[DFT-LDA] ordered Bi₂Te₁.₅Se₁.₅ in No. 166 (remark: doubtful: the cell and its end members may not have kept one structure): enthalpy of mixing ΔH_mix from the R3̄m end members Bi₂Te₃ and Bi₂Se₃ = 8.311 meV atom⁻¹
[PBE+D4] indium monoselenide in No. 160, two-dimensional crystal, 1 ML: VBM depth below vacuum = 6.1 eV
[MS2] Li7VAs4 in C2/c: computed largest energy gap near the Fermi level = 1.234 eV, computed HOMO-LUMO gap = 1.234 eV
[DFT (PBEsol)] Sb2Te3 in Immm, neutral Te vacancy (site 1 of 4), 30-atom cell, Te-rich (remark: doubtful): E_f = 0.6 eV
[DFT (PBEsol)] GeSi₂N₄ in No. 11, (010) surface plane, film thickness 5.9 Å: computed smallest direct gap = 1.605 eV
[PBE+rVV10L] ordered W₀.₅Mo₀.₅S₂ in No. 8: computed band gap E_g = 0.8 eV [measured: W0.5Mo0.5S2 (alloy, P63/mmc): band gap 1.4 eV (photoluminescence at ambient conditions)]
[PET-MAD-S 1.6 (machine-learned potential)] TiMoSi₂ in No. 31 (remark: doubtful: it relaxed to a cell whose proportions differ from the given one's by over 8%): B_0 = 175 GPa
[DFT-LDA] Mg2TiGeO6 in R3, neutral Mg-on-Ti antisite, 40-atom cell: net spin magnetization integrated over the cell = 2 μ_B, maximum spin magnetic moment on a single atom = 0.222 μ_B
[DFT-LDA] CoAl2 in P-3m1: net spin moment = 0.1 Bohr magnetons per atom
[MACE-MPA-0+D3(BJ) (machine-learned potential)] La₃NbO₇ in No. 63, neutral vacant oxygen site (next to 2 Nb), 44-atom supercell, referenced to the pure elements: E_f = 5.7 eV
[HSE06 hybrid DFT] MnSe₂O₆ in No. 14, antimony at the selenium position, 25% Sb doping: computed largest energy gap near the Fermi level = 1.675 eV, computed HOMO-LUMO gap = 1.675 eV, net spin magnetization integrated over the cell = 5 μ_B, maximum spin magnetic moment on a single atom = 2.943 μ_B
[HSE06@PBE] KInS₂ in No. 122, (110) surface plane, film thickness 7.6 Å: computed smallest direct gap = 3.168 eV
[DFT (PBEsol)] BaAuInAs₂ in No. 156, neutral vacant barium site, 30-atom simulation cell: mean outward displacement of first-shell atoms from the defect site = -0.012 Å, max. displacement of host atoms = 0.077 Å
[DFT (PBE)] gallium(III) sulfide in No. 148, (112̄0) surface plane, film thickness 12.4 Å (remark: doubtful: the cells may differ in a second way, such as a distortion that only some of them made, so their differences needn't come from the stated change): VBM depth below vacuum = 6.4 eV
[DFT (PBEsol)] GaAlNAs in R3m, Hg substituting for Al, 1 in 7: lattice parameter along the a axis = 3.528 Å, c = 18.23 Å, doped-site bond distance d_avg, averaged over the 3 nearest neighbours = 2.509 Å, relative change in mean atomic volume = 2.283 %
[DFT (PBEsol)] NbCo₂Al in No. 123, (110) surface plane, film thickness 5.9 Å: work function = 4.4 eV
[DFT (PBEsol)] dicobalt carbide in No. 58, (100) surface plane, film thickness 4.3 Å: work function = 4.8 eV
[DFT (PBE)] gold, (110)-oriented slab, ~13 Å thick, outermost Au replaced by Ag: work function = 4.2 eV
[DFT (PBE)] wurtzite copper(I) chloride in No. 186, (101̄0) surface plane, film thickness 6.6 Å (remark: doubtful: the cells may differ in a second way, such as a distortion that only some of them made, so their differences needn't come from the stated change): E_surf = 0.0 J m-2
[DFT (PBE)] zirconium nickel tin half-Heusler: computed smallest direct gap = 0.879 eV [measured: smallest direct gap 1.0 eV (half-Heusler, single crystal, optical reflectivity with Kramers-Kronig analysis)]
[HSEsol] ordered W₀.₅Mo₀.₅Se₂ in No. 51: computed band gap E_g = 1.2 eV [measured: W0.5Mo0.5Se2 (monolayer, P63/mmc): optical gap 1.63 eV (monolayer, 12 K, photoluminescence)]
[DFT (PBEsol)] Sc₂PtCdZn₂ in No. 38: near-Fermi-level density of states (DOS, window half-width ≈ 0.4 eV) = 0.746 states/eV per atom
[rigid-ion Morse (force field)] LiCuO in I4/mmm, (110) surface, 12.0 Å film: E_surf = 0.3 J m-2
[DFT (PBEsol)] rutile vanadium dioxide in No. 136: net spin moment = 0.3 Bohr magnetons per atom
[PET-MAD-S 1.6 (machine-learned potential)] In₃GaTeSe₃ in No. 8 (remark: doubtful: it includes the strain energy of another functional's geometry): formation energy from the elements = -0.6 eV atom⁻¹
[MACE-MPA-0 (machine-learned potential)] SrSnP in No. 129, (100) surface plane, film thickness 6.5 Å: E_surf = 0.7 J m-2
[WC] TiAl₂ in No. 65, (010) surface plane, film thickness 12.2 Å (remark: doubtful: it includes the strain energy of another functional's geometry): E_surf = 1.7 J m-2
[MACE-MPA-0 (machine-learned potential)] ZrTiCu2 in P4/mmm, (110) surface, 4.4 Å film: E_surf = 1.5 J m-2
[DFT (PBEsol)] cesium nickel chloride in No. 194, (112̄0) surface plane, film thickness 7.1 Å: VBM depth below vacuum = 5.3 eV
[r2SCAN meta-GGA] Heusler MnRh2Sn in Fm-3m, (110) surface, 6.6 Å film: work function = 4.5 eV
[revPBE] orthorhombic dimolybdenum carbide, (010) surface plane, film thickness 12.1 Å (remark: doubtful: it includes the strain energy of another functional's geometry): E_surf = 2.9 J m-2
[RPBE] HfWTe₈ in No. 89, (100) surface plane, film thickness 19.8 Å: E_surf = 0.1 J m-2